Task: estimate the DFT (PBE) result for the Ni-Ga-Sn compound Ni$_2$Ga$_2$Sn [P3m1].
Answer: V/N 15.7 Å³ per atom

Q: What does r²SCAN+U give for FeCrO3(PO4) [P1]?
A: The V/N is 12.5 Å³ per atom.

Q: What does r²SCAN+U give for the strontium manganese oxide Sr$_4$MnO$_5$ [P$\bar{1}$]?
A: The V/N is 17.1 Å³ per atom.

Task: estimate the DFT (PBE) result for the Co-Cu-Al compound CoCuAl$_3$ [P3m1].
Answer: V/N 14.2 Å³ per atom

Task: estimate the r2SCAN meta-GGA result for the Zr-Ru-Sn compound Zr$_6$RuSn$_2$ [P$\bar{6}$].
Answer: V/N 22.1 Å³ per atom

Q: What does r2SCAN meta-GGA give for Sr6CdPb2 [P-62m]?
A: The V/N is 40.0 Å³ per atom.

Task: estimate the r2SCAN meta-GGA result for GdB9 [P-3m1].
Answer: V/N 10.4 Å³ per atom

Q: What does r2SCAN meta-GGA give for the manganese cobalt iridium silicide MnCoIrSi [R$\bar{3}$m]?
A: The V/N is 12.3 Å³ per atom.

Q: What does r2SCAN meta-GGA give for the calcium iron selenide CaFe$_2$Se$_4$ [Cmmm]?
A: The V/N is 25.9 Å³ per atom.

Q: What does r2SCAN meta-GGA give for GaO$_{12}$Te$_3$Tl$_2$ [R$\bar{3}$m]?
A: The V/N is 14.3 Å³ per atom.

Q: What does r²SCAN+rVV10 give for FFrI [R$\bar{3}$m]?
A: The V/N is 41.5 Å³ per atom.

Q: What does r²SCAN+rVV10 give for the calcium rhodium arsenide Ca$_2$Rh$_3$As [R$\bar{3}$m]?
A: The V/N is 17.3 Å³ per atom.

Q: What does r2SCAN meta-GGA give for Na3AgCoO4 [P1]?
A: The V/N is 14.6 Å³ per atom.

Task: estimate the DFT (PBE) result for the Tm-Pd-Ga compound TmPdGa [Pnma].
Answer: V/N 19.3 Å³ per atom

Task: estimate the r2SCAN meta-GGA result for the scandium manganese phosphide ScMnP [Pnma].
Answer: V/N 15.3 Å³ per atom

Task: estimate the r2SCAN meta-GGA result for the hafnium tantalum boride Hf$_2$Ta$_4$B$_{13}$ [Cmmm] (NSP calculation).
Answer: V/N 9.3 Å³ per atom

Task: estimate the HSEsol result for the cesium lead tantalum oxide CsPbTaO$_4$ [Pnma].
Answer: V/N 20.0 Å³ per atom

Q: What does r2SCAN meta-GGA give for Zr2In3 [P4/m]?
A: The V/N is 22.2 Å³ per atom.

Q: What does r2SCAN meta-GGA give for the promethium bismuth oxide Pm$_4$Bi$_2$O$_9$ [Cm]?
A: The V/N is 17.1 Å³ per atom.

Task: estimate the r2SCAN meta-GGA result for the lithium aluminum hydride Li$_4$Al$_3$H$_{13}$ [P$\bar{4}$3m].
Answer: V/N 22.8 Å³ per atom

Q: What does r2SCAN meta-GGA give for the potassium rhodium tin sulfide KRhSn$_2$S$_6$ [P$\bar{3}$1m]?
A: The V/N is 27.2 Å³ per atom.

Q: What does r2SCAN meta-GGA give for BaFMgSb [P4/nmm]?
A: The V/N is 26.1 Å³ per atom.

Task: estimate the r2SCAN meta-GGA result for AlBO$_3$ [P2$_1$/c].
Answer: V/N 7.7 Å³ per atom
Experimentally, AlBO3 (R-3c) has a volume of 7.91 Å³/atom (diffraction).

Task: estimate the r2SCAN meta-GGA result for elpasolite F$_6$NaRb$_2$Sc.
Answer: V/N 15.7 Å³ per atom